Computed values

Formula  Space group  Case  observed  Theory  Result
HZO  P$\bar{4}$m2, tetragonal  ε_[001] = +2.4%, uniaxial  -  GW (G0W0 from PBE)  computed smallest direct gap 6.060 eV
C$_{5}$Si$_{4}$Sn  P3m1, trigonal  +1.5% (0001) biaxial strain, out-of-plane dimension fixed  -  PBEsol  mean electron effective mass 0.33 m_e
Ge$_{3}$Si$_{2}$Sn  Cm, monoclinic  atomic ordering with Cm symmetry  -  MACE-MPA-0 (machine-learned potential)  longitudinal speed of sound in a polycrystal 4.764 km/s; transverse speed of sound in a polycrystal 2.566 km/s; elastic Debye temperature 295.8 K
GeSi3  R-3m  -  -  PBE  computed smallest direct gap 0.395 eV
chalcopyrite magnesium silicon nitride  -  ε_[110] = -1.5%, uniaxial  unstrained MgSiN2 (Pna21): density = 3140 kg/m³ (ceramic, 300 K)  PBE  lattice constant a 4.584 Å; lattice constant c 8.180 Å; density 3.107 g/cm³; mean distance to the nearest neighbour 1.844 Å; shortest distance from N to its first shell of neighbours 1.760 Å; longest distance from N to its first shell of neighbours 1.762 Å
LaScO3  P3m1  -  LaScO3 (Pnma): volume = 13.31 Å³/atom (diffraction)  SevenNet-l3i5+D3(BJ) (machine-learned potential)  volume 14 Å³/atom
BiFe$_{2}$LaO$_{6}$  R3, rhombohedral  -  -  RPBE  largest spin moment on one atom 3.763 μB
ScH3O3  P63/m  -  -  PBEsol  volume 8 Å³/atom